When a neutral Sn vacancy in MnB2SnO6 in R-3 (40-atom cell) is calculated with PBEsol, the total magnetic moment per cell is 16 Bohr magnetons and the highest spin moment of any atom is 3.708 Bohr magnetons.

When a Mg atom occupying a Li lattice site in monoclinic Nb3LiO8 in No. 8 (1 in 4) is calculated with SevenNet-0+D3(BJ) (machine-learned potential), the ΔE_sub is -1.72 eV.

When orthorhombic Al3BP3As in No. 25 is calculated with r2SCAN, the CBM effective mass is 0.40 m0.

When As substituting for P in InGaPSb in I212121 (1 in 8) is calculated with HISS, the calculated widest gap in the density of states around E_F is 1.386 eV and the calculated gap between the highest occupied and lowest unoccupied levels is 1.386 eV.

When an Au atom occupying a Sc lattice site (8-fold site) in hexagonal Sc5Ge3 in No. 193 (1 in 20) is calculated with HSE06, the D(E) averaged from about 0.4 eV below to about 0.4 eV above E_F is 0.380 states/eV per atom.

When the (10-10) surface of Sr2CaAg3 in P-3m1 (4.6 Å film) is calculated with LDA, the D(E) averaged from about 0.2 eV below to about 0.2 eV above E_F is 0.547 states/eV per atom.

When the (10-10) surface of Sc2Fe3Cu in P63/mmc (12.5 Å film) is calculated with PBEsol, the net magnetic moment μ is 0.76 μB/atom.

When a (100)-oriented tetragonal In2Ni2Ca surface in No. 139 (4.3 Å film) is calculated with r2SCAN, the workfunction is 3.55 eV.

As measured, PuKCO5 (P63/mmc) has a = 5.09, c = 9.83 Å (hexagonal, single crystal). We ran PBEsol on hexagonal PuKCO5 in No. 194 and found that its unit-cell edge length a is 5.050 Å and its c is 10.14 Å.

In experiments on MnGeO3 (orthopyroxene (enstatite type), Pbca), the ordered moment is 4.27 μB (for Mn, 1.1 K, second Mn sublattice, neutron diffraction). When MnGeO3 in Cmcm is calculated with r2SCAN-L (remark: not the ground state), the highest spin moment of any atom is 4.523 Bohr magnetons.

We ran LDA on trigonal GaGeTe3 in No. 162 and found that its elastic stiffness constant C33 is 29.89 GPa, its elastic stiffness constant C44 is 7.53 GPa, its highest phonon frequency at q = 0 for the cell used in the calculation is 275.9 1/cm and its Poisson's ratio (Voigt–Reuss–Hill average) is 0.281.

We ran PBEsol on a neutral Ni-on-Pt antisite in CrPtPdNi in F222 (32-atom cell) and found that its mean outward NN displacement Δr around the defect is -0.041 Å and its maximum host-atom displacement Δr_max is 0.049 Å.

We ran PBEsol on orthorhombic Bi2CuAgSr2 in No. 38 and found that its D(E) averaged from about 0.4 eV below to about 0.4 eV above E_F is 0.140 states/eV per atom.

We ran PBEsol on a (111)-cut slab of Sn3Yb (about 11 Å thick, with Pb for the outermost Sn) (remark: 4f levels left out) and found that its calculated E_gap is 0.00 eV.

In the lab, undoped Al2SiO5 (kyanite, P-1) shows a band gap of 9.4 eV (300 K, normal-incidence specular reflectance). When a Ru atom occupying a Si lattice site (site 1 of 2) in kyanite (Al2SiO5) (1 in 4) is calculated with B1WC (remark: doubtful), the calculated widest gap in the density of states around E_F is 2.564 eV.

When KPdH in Cmcm is calculated with PBEsol, the Hill-averaged shear modulus G_H is 9.29 GPa, the Young's modulus E in the Hill approximation is 24.37 GPa, the Poisson's ratio (Voigt–Reuss–Hill average) is 0.311, the polycrystalline longitudinal sound velocity is 3.009 km s⁻¹ and the polycrystalline shear wave velocity is 1.575 km s⁻¹.

When a (100)-oriented tetragonal Cu3Ag2 surface in No. 129 (11.5 Å film) is calculated with PBEsol, the workfunction is 4.40 eV.

We ran r2SCAN+SOC on a neutral Te vacancy (8-fold site) in orthorhombic Sc7As2Te2 in No. 44 (33-atom cell) (remark: doubtful: the average over energy may be far from the value at the Fermi level itself, and can even change the other way) and found that its D(E) averaged from about 0.4 eV below to about 0.4 eV above E_F is 0.901 states/eV per atom.

In experiments on undoped TaGaO4 (P2/c), the band gap is 4.61 eV (powder, diffuse reflectance). When a Bi atom occupying a Ta lattice site in wolframite-type TaGaO4 (1 in 8) is calculated with HISS, the calculated widest gap in the density of states around E_F is 4.543 eV and the calculated gap between the highest occupied and lowest unoccupied levels is 4.543 eV.

When a neutral Fe vacancy in cubic Ni3FeS4 in No. 215 (32-atom cell) is calculated with PBEsol, the D(E) averaged from about 0.4 eV below to about 0.4 eV above E_F is 0.753 states/eV per atom, the spin polarization near the Fermi level is 7.78 %, the total magnetic moment per cell is 0.782 Bohr magnetons and the highest spin moment of any atom is 0.366 Bohr magnetons.

When Ni (Fm-3m) is measured, the ordered moment is 0.62 μB (for Ni, neutron scattering). When hcp Ni in P63/mmc is calculated with r2SCAN, the D(E) averaged from about 0.4 eV below to about 0.4 eV above E_F is 1.423 states/eV per atom, the spin polarization near the Fermi level is -79.73 % and the highest spin moment of any atom is 0.739 Bohr magnetons.

We ran PBEsol on monoclinic CrTl2AgCl6 in No. 12 (remark: without LO-TO splitting) and found that its highest phonon wavenumber at q = 0 (without LO–TO splitting) is 308 1/cm.

We ran LDA on a (110)-oriented orthorhombic RhIr surface in No. 59 (8.8 Å film) and found that its D(E) averaged from about 0.2 eV below to about 0.2 eV above E_F is 1.302 states/eV per atom.

We ran HISS on a (001)-oriented orthorhombic Ti2HfGeO8 surface in No. 71 (9.8 Å film) (remark: doubtful: it includes the strain energy of another functional's geometry) and found that its surface energy is 0.91 J m⁻².

When a C atom occupying a N lattice site (next to 3 Mo and 3 V) in hexagonal Mo2VTiN4 in No. 187 (1 in 16) is calculated with PBEsol+DMFT, the largest long-lived d-shell local moment in the paramagnetic state is 0.129 Bohr magnetons and the largest instantaneous d-shell magnetic moment is 1.694 Bohr magnetons.

When triclinic WNbS4 in No. 1 is calculated with r2SCAN+D3(BJ), the D(E) averaged from about 0.4 eV below to about 0.4 eV above E_F is 0.425 states/eV per atom.

When a Mn atom occupying a Ru lattice site in cubic GaRu2V in No. 225 (1 in 16) is calculated with PBEsol, the ΔE_sub is 0.54 eV.

When a (100)-oriented tetragonal AlZnZr2 surface in No. 139 (4.3 Å film) is calculated with LDA, the D(E) averaged from about 0.2 eV below to about 0.2 eV above E_F is 1.720 states/eV per atom.

When Ga substituting for Hg in MgHg3Te4 in P-43m (1 in 12) is calculated with r2SCAN (remark: doubtful), the ΔE_sub is -0.04 eV.

We ran HISS on a (110)-oriented tetragonal Co2RhFe3 surface in No. 123 (6.0 Å film) and found that its D(E) averaged from about 0.2 eV below to about 0.2 eV above E_F is 0.155 states/eV per atom, its spin polarization near the Fermi level is 36.77 % and its highest spin moment of any atom is 3.525 Bohr magnetons.

We ran PBEsol on Mo substituting for Cr in CrRh3 in Pm-3m (1 in 8) and found that its ΔE_sub is -0.39 eV.

We ran rev-vdW-DF2 on a neutral Nb-on-Te antisite in Nb3Te2 in I4/mmm (25-atom cell) and found that its D(E) averaged from about 0.4 eV below to about 0.4 eV above E_F is 0.673 states/eV per atom.